First-principles data

DFT (LDA) predicts that vacancy-ordered double perovskite HfCs₂I₆ has a cell volume per atom of 40 Å³/atom. Experiment gives it a volume of 43.46 Å³/atom (diffraction).
DFT-PBEsol predicts that ZnIrAs2 [R3m] has a cell volume per atom of 21 Å³/atom.